HSE06 run on triclinic KNaBe2F6 (P1) finished: theoretical bandgap energy = 9.12 eV
r2SCAN run on rhombohedral Ni2Po2I (R-3m) finished: theoretical bandgap energy = 0.00 eV
r2SCAN run on tetragonal SrPtSi (I4_1md) finished: theoretical bandgap energy = 0.00 eV
HSE06 run on BiSCl (Pnma) finished: theoretical bandgap energy = 2.22 eV; vs measured: band gap 1.89 eV (SbSI type)
r2SCAN run on ilmenite-type ZnSnO3 (R-3) finished: theoretical bandgap energy = 2.20 eV; vs measured: band gap 3.7 eV (powder, optical absorption)
HSE06 run on orthorhombic Ba(SeH)2 (Pnma) finished: theoretical bandgap energy = 3.83 eV
r2SCAN run on Yb2AlGe2 (P4/mbm) finished: theoretical bandgap energy = 0.00 eV
HSE06 run on rhombohedral SrGa2As2 (R-3m) finished: theoretical bandgap energy = 0.20 eV
HSE06 run on ilmenite NaSbO3 finished: theoretical bandgap energy = 4.75 eV; vs measured: band gap 3.6 eV (ilmenite)
PBE run on monoclinic Y6C3I7 (Cm) finished: theoretical bandgap energy = 0.00 eV
HSE06 run on trigonal RbInP2S6 (P312) finished: theoretical bandgap energy = 2.89 eV
vdW-DF-cx run on CaSnS2 (I41/amd) finished: theoretical bandgap energy = 0.65 eV
r2SCAN run on orthorhombic Y3Ir4Zn7 (Immm) finished: theoretical bandgap energy = 0.00 eV
HSE06 run on orthorhombic Li2Ba4Cd3As6 (Cmcm) finished: theoretical bandgap energy = 0.97 eV
HSE06 run on KMnBi (P4/nmm) finished: theoretical bandgap energy = 1.20 eV
HSE06 run on monoclinic MgH3SCl3 (Pm) finished: theoretical bandgap energy = 5.27 eV
GW (G0W0 from r2SCAN) run on Hg3Cl2 (C2/m), start: r²SCAN finished: theoretical bandgap energy = 2.36 eV
r2SCAN+rVV10 run on K3Be2F7 (P21/c) finished: theoretical bandgap energy = 7.52 eV
r2SCAN+rVV10 run on tetragonal BS (I4/m) finished: theoretical bandgap energy = 2.18 eV; vs measured: BS (rhombohedral (r-BS), R-3m): optical gap 3.1 eV (powder, absorption onset at 400 nm, p-type, UV-vis absorption)
HSE06+D3 run on monoclinic Cd3IBr5 (Cm) finished: theoretical bandgap energy = 3.62 eV
HSE06 run on tetragonal TlPSe2S (P4_2/mnm) finished: theoretical bandgap energy = 1.80 eV
HSE06 run on tetragonal CsCuMgS2 (I-4m2) finished: theoretical bandgap energy = 3.23 eV
HSE06 run on monoclinic ScGaCl4 (P2/c) finished: theoretical bandgap energy = 3.80 eV
evGW0 run on trigonal RbCaIrH6 (P3m1) finished: theoretical bandgap energy = 5.56 eV
r2SCAN run on rhombohedral Li5ZnAlSn (R3m) finished: theoretical bandgap energy = 0.00 eV
r2SCAN+rVV10 run on tetragonal Ba10Te8I9Cl3 (P4) finished: theoretical bandgap energy = 1.20 eV
r2SCAN+rVV10 run on monoclinic ThTiCl8 (C2) finished: theoretical bandgap energy = 2.53 eV
r2SCAN run on hexagonal AlHf4N3 (P6_3/mmc) finished: theoretical bandgap energy = 0.00 eV
GW (G0W0 from r2SCAN) run on rutile GeO2 (P4_2/mnm), start: r²SCAN finished: theoretical bandgap energy = 4.41 eV; vs measured: optical gap 5.35 eV (rutile, direct-allowed transition)
DD-RSH-CAM with spin-orbit coupling run on tetragonal LiCu3S2 (P-4m2) finished: theoretical bandgap energy = 1.54 eV
HSE06 run on tetragonal NiTe4 (I-4m2) finished: theoretical bandgap energy = 0.00 eV
HSE06 run on monoclinic PbGe3Se4 (Pm) finished: theoretical bandgap energy = 1.12 eV